{"compound": "orthorhombic CsCuBr3 (cesium copper tribromide)", "space_group": "C222_1", "method": "B3LYP", "theoretical maximum bandgap in the neighbourhood of the Fermi energy [eV]": 3.229, "theoretical electronic gap between occupied and empty levels [eV]": 1.107, "measured": "band gap 1.8 eV (orthorhombic, face-sharing octahedral dimers, powder, 300 K, diffuse reflectance UV-Vis)"}
{"compound": "monoclinic SbAs3Te6", "space_group": "P2_1/m", "system": "substitutional Pb on the Sb site, 1 in 4", "method": "rVV10", "theoretical maximum bandgap in the neighbourhood of the Fermi energy [eV]": 0.386, "theoretical electronic gap between occupied and empty levels [eV]": 0.000}
{"compound": "monoclinic ordered Hf0.5Ti2.5N2O3", "space_group": "Cm", "method": "HISS", "theoretical maximum bandgap in the neighbourhood of the Fermi energy [eV]": 3.461, "theoretical electronic gap between occupied and empty levels [eV]": 3.461}
{"compound": "orthorhombic K2ZnSi2O6", "space_group": "C222_1", "method": "DD-r2SCANH", "theoretical maximum bandgap in the neighbourhood of the Fermi energy [eV]": 8.318, "theoretical electronic gap between occupied and empty levels [eV]": 8.318}
{"compound": "cubic Ti6Ga2O", "space_group": "Fm-3m", "method": "HSE06", "theoretical maximum bandgap in the neighbourhood of the Fermi energy [eV]": 0.322, "theoretical electronic gap between occupied and empty levels [eV]": 0.322}
{"compound": "rhombohedral Mg2GaBiO6", "space_group": "R3", "system": "neutral missing Ga atom, 40-atom cell", "method": "PBEsol", "remark": "doubtful", "theoretical maximum bandgap in the neighbourhood of the Fermi energy [eV]": 0.909}
{"compound": "trigonal Ba3Si6N2O12", "space_group": "P-3", "method": "HSE06", "theoretical maximum bandgap in the neighbourhood of the Fermi energy [eV]": 6.365, "theoretical electronic gap between occupied and empty levels [eV]": 6.365, "measured": "optical gap 5.25 eV (powder, Tauc plot with exponent 1/2, diffuse reflectance)"}
{"compound": "orthorhombic ordered Mg0.25Zn0.75O", "space_group": "Cmmm", "system": "substitutional Sn on the Zn site (site 2 of 2), 1 in 12", "method": "HSE06", "theoretical maximum bandgap in the neighbourhood of the Fermi energy [eV]": 1.490, "theoretical electronic gap between occupied and empty levels [eV]": 1.490, "measured": "Mg0.25Zn0.75O (alloy, wurtzite, P63mc): band gap 3.8 eV (film, 300 K, optical absorption)"}
{"compound": "monoclinic KNbO3 (potassium niobium oxide)", "space_group": "Pm", "system": "substitutional Zr on the K site, 1 in 6", "method": "HSE06", "theoretical maximum bandgap in the neighbourhood of the Fermi energy [eV]": 3.311, "theoretical electronic gap between occupied and empty levels [eV]": 0.000}
{"compound": "trigonal ordered In0.25Ga0.25Al0.5N", "space_group": "P3m1", "system": "substitutional O on the N site (site 7 of 8), 1 in 24", "method": "PBEsol", "theoretical maximum bandgap in the neighbourhood of the Fermi energy [eV]": 0.694, "theoretical electronic gap between occupied and empty levels [eV]": 0.000}
{"compound": "rhombohedral SnSb2Te4", "space_group": "R-3m", "system": "substitutional Lu on the Sb site, 1 in 8", "method": "PBEsol", "theoretical maximum bandgap in the neighbourhood of the Fermi energy [eV]": 0.573, "theoretical electronic gap between occupied and empty levels [eV]": 0.573}
{"compound": "monoclinic MgMoF6", "space_group": "C2/m", "system": "substitutional O on the F site (site 1 of 2), 1 in 24", "method": "r2SCAN+D3(BJ)", "theoretical maximum bandgap in the neighbourhood of the Fermi energy [eV]": 3.103, "theoretical electronic gap between occupied and empty levels [eV]": 0.569}
{"compound": "Hf2Zr3S7Se3", "system": "sheet", "method": "PBEsol", "remark": "doubtful: it relaxed to a cell whose proportions differ from the given one's by over 8%", "theoretical maximum bandgap in the neighbourhood of the Fermi energy [eV]": 0.653, "theoretical electronic gap between occupied and empty levels [eV]": 0.653}
{"compound": "trigonal KGaPH", "space_group": "P3m1", "system": "substitutional As on the P site, 11.1% As", "method": "HSE06", "theoretical maximum bandgap in the neighbourhood of the Fermi energy [eV]": 2.592, "theoretical electronic gap between occupied and empty levels [eV]": 2.592}
{"compound": "triclinic ordered PbS0.5Se0.125Te0.375", "space_group": "P-1", "system": "neutral Se on the Pb site (site 1 of 4), 32-atom cell", "method": "r2SCAN+rVV10", "theoretical maximum bandgap in the neighbourhood of the Fermi energy [eV]": 0.520, "theoretical electronic gap between occupied and empty levels [eV]": 0.520}
{"compound": "trigonal MoSSe", "space_group": "P3m1", "method": "RS-DDH", "theoretical maximum bandgap in the neighbourhood of the Fermi energy [eV]": 0.963, "theoretical electronic gap between occupied and empty levels [eV]": 0.963, "measured": "MoSSe (Janus 1H monolayer, P3m1): optical gap 1.75 eV (monolayer, 77 K, photoluminescence)"}
{"compound": "orthorhombic Ca2Sb2O7 (calcium pyroantimonate)", "space_group": "Imma", "system": "substitutional Se on the O site (2-fold site), 1 in 28", "method": "HSE06", "theoretical maximum bandgap in the neighbourhood of the Fermi energy [eV]": 2.803, "theoretical electronic gap between occupied and empty levels [eV]": 2.803, "measured": "undoped Ca2Sb2O7 (Imma): band gap 4.02 eV"}
{"compound": "HgZn4S3Se2", "space_group": "Imm2", "method": "PBE0-1/3+SOC", "theoretical maximum bandgap in the neighbourhood of the Fermi energy [eV]": 3.187, "theoretical electronic gap between occupied and empty levels [eV]": 3.187}
{"compound": "orthorhombic WCl2Br2", "space_group": "Immm", "system": "neutral missing Br atom (site 1 of 2), 30-atom cell", "method": "B3LYP", "remark": "doubtful", "theoretical maximum bandgap in the neighbourhood of the Fermi energy [eV]": 0.897, "total spin magnetic moment of the cell [μ_B]": 0.250, "largest local magnetic moment (spin contribution) [μ_B]": 0.037}
{"compound": "trigonal CsCu3S2", "space_group": "P-3m1", "method": "r2SCAN0", "theoretical maximum bandgap in the neighbourhood of the Fermi energy [eV]": 3.562, "theoretical electronic gap between occupied and empty levels [eV]": 3.562}
{"compound": "monoclinic SnPtS3Se", "space_group": "Cm", "method": "rVV10", "theoretical maximum bandgap in the neighbourhood of the Fermi energy [eV]": 0.382, "theoretical electronic gap between occupied and empty levels [eV]": 0.382}
{"compound": "monoclinic ordered Ga0.375Al0.625P0.625As0.375", "space_group": "Cm", "method": "PBEsol", "theoretical maximum bandgap in the neighbourhood of the Fermi energy [eV]": 1.273, "theoretical electronic gap between occupied and empty levels [eV]": 1.273}
{"compound": "SrPbTeO6", "space_group": "P312", "system": "neutral Pb interstitial, 27-atom cell", "method": "revPBE0+SOC", "theoretical maximum bandgap in the neighbourhood of the Fermi energy [eV]": 3.205, "theoretical electronic gap between occupied and empty levels [eV]": 3.205}
{"compound": "chalcopyrite CuInSe2", "space_group": "I-42d", "system": "S substituting for Se, 1 in 16", "method": "HSE06", "theoretical maximum bandgap in the neighbourhood of the Fermi energy [eV]": 0.798, "theoretical electronic gap between occupied and empty levels [eV]": 0.798, "measured": "undoped CuInSe2 (chalcopyrite, I-42d): band gap 1.04 eV (single crystal, 300 K, spectroscopic ellipsometry)"}